Computed values

- AuCuO₄Br₂, two-dimensional crystal: PBEsol effective mass of electrons 1.52 m₀
- antifluorite lithium telluride, under 0.5 GPa: PBEsol atomic volume 21.8 Å³/atom [expt.: Li2Te (Fm-3m) at ambient pressure: volume = 22.93 Å³/atom (diffraction)]
- TiZrPTe₂, two-dimensional crystal, uniaxially strained in-plane by +2.4%, normal to a shortest lattice vector: PET-OMat-S (machine-learned potential) energy relative to the unstrained structure 3.841 meV/atom, uniaxial stress (tension positive) 2.068 N/m
- TiWO5 (Pmc21), +2% biaxial strain in the (001) plane, other dimensions held: PET-OMAD-S (machine-learned potential) energy relative to the unstrained structure 1.046 meV/atom, average in-plane normal stress (+ tensile, − compressive) 0.694 GPa
- cadmium telluride, +1.2% uniaxial deformation along [001]: PBE+D3(BJ) atomic volume 35.2 Å³/atom [expt.: unstrained CdTe (F-43m): volume = 34.01 Å³/atom (diffraction)]
- In₃Al (I4/mmm, No. 139): PBEsol calculated band gap Eg 0.00 eV
- AsSbSe2Te (R3m): PBE+D3(BJ) bulk modulus B0 44 GPa
- Li2AuBi (Fm-3m): RPBE atomic volume 19.3 Å³/atom [expt.: Li2AuBi (F-43m): volume = 18.38 Å³/atom (diffraction)]
- LaPbAlSnO₆ (F4̄3m, No. 216): MACE-MPA-0 (machine-learned potential) formation energy from the elements -2.42 eV/atom
- MnNbAs₂ (P3̄m1, No. 164), -1% (0001) biaxial strain: r²SCAN total magnetic moment per atom 0.67 μB per atom
- Ga₅InAs₆ (P3m1, No. 156): PET-OMat-S (machine-learned potential) C44 30.50 GPa
- BiSb₃SeTe₅ (Cm, No. 8), -3% (100) biaxial strain: PBE+D3(BJ) atomic volume 30.2 Å³/atom
- Co₃NiGeSi₃ (R3, No. 146): revTPSS D(E) averaged from about 0.2 eV below to about 0.2 eV above EF 0.391 states/eV per atom
- MgBe₂Zn₃Se₆ (P31m, No. 157): LDA atomic volume 20.3 Å³/atom
- ScSbSe2Te, sheet, +0.5% biaxial strain in its plane: RPBE (remark: doubtful) valence band maximum below the vacuum level 6.03 eV
- hafnium germanate (P4̄2₁m, No. 113), +1.2% (001) biaxial strain: PBEsol atomic volume 11.1 Å³/atom [expt.: unstrained HfGeO4 (I41/a): volume = 10.34 Å³/atom (diffraction)]
- PtSi (F-43m): PBE (remark: doubtful: it includes the strain energy of another functional's geometry) formation energy from the elements -0.39 eV/atom [expt.: PtSi (Pnma): formation enthalpy = -120 kJ/mol (298.15 K)]
- hcp zinc, +1% uniaxial deformation along [0001]: PBE+D3(BJ) D(E) averaged from about 0.2 eV below to about 0.2 eV above EF 0.187 states/eV per atom, average band velocity magnitude at EF 14.98 10⁵ m/s, uniaxial stress σ (positive in tension) 1.070 GPa
- infinite-layer CaCuO₂: SCAN atomic volume 11.6 Å³/atom
- BiPb₂TaO₆ (Fm3̄m, No. 225): LDA formation energy from the elements -1.96 eV/atom
- Ga₅Al₂PAs₆ (R3m, No. 160): SevenNet-0 (machine-learned potential) (remark: without LO-TO splitting) ω_max(Γ) 353 1/cm
- Sn₄GePb₇ (Cm, No. 8): SevenNet-0 (machine-learned potential) (remark: without LO-TO splitting) ω_max(Γ) 156 1/cm
- HfZrSe₄ (I4̄m2, No. 119), under 1.5 GPa: PBEsol cell length a 5.246 Å, unit-cell edge length c 10.58 Å, density ρ 6.678 g/cc, average nearest-neighbor distance 2.620 Å, minimum distance from Hf to its nearest neighbors 2.618 Å, maximum first-shell Hf–neighbour separation r_max 2.623 Å
- ScTaH₂ (Pmmm, No. 47), -1.5% (001) biaxial strain: PET-OMat-S (machine-learned potential) atomic volume 11.3 Å³/atom
- Be₃ZnSe₄ (P4̄3m, No. 215): PBEsol formation energy from the elements -0.75 eV/atom
- Pb₅S₃Te₂ (I4/mmm, No. 139): r²SCAN atomic volume 29.9 Å³/atom
- CaCdAsI (Pmm2, No. 25), +2% uniaxial deformation along [001]: HSE06@PBE calculated minimum direct band gap 2.020 eV
- In (I4/mmm): PBE D(E) averaged from about 0.2 eV below to about 0.2 eV above EF 0.469 states/eV per atom, average band velocity magnitude at EF 14.32 10⁵ m/s, C11 41.13 GPa, C12 30.15 GPa, C13 33.33 GPa, C33 38.92 GPa [expt.: C11 = 45.2 GPa (tetragonal, single crystal), C12 = 40.06 GPa (bct, single crystal, 300 K), C13 = 41.51 GPa (tetragonal, single crystal, 300 K, adiabatic), C33 = 45.15 GPa (bct, single crystal, 300 K)]
- α-Sr3P2O8 (R-3m), +2% uniaxial strain along [11-20], other dimensions held: r²SCAN effective mass of electrons 0.45 m₀
- GeBiSbTe₄ (R3m, No. 160), -2% (0001) biaxial strain: PBEsol energy relative to the unstrained structure 3.846 meV/atom, average in-plane normal stress (+ tensile, − compressive) -0.840 GPa
- B2 cobalt aluminide (Pm3̄m, No. 221): PBEsol cell length a 2.823 Å, density ρ 6.344 g/cc, average nearest-neighbor distance 2.444 Å [expt.: a = 2.86 Å, density = 6.14 g/cm³ (B2, from lattice parameters)]
- Mg₂LaTe₃F (P6̄m2, No. 187): PBE mean clamped-ion dielectric constant 8.715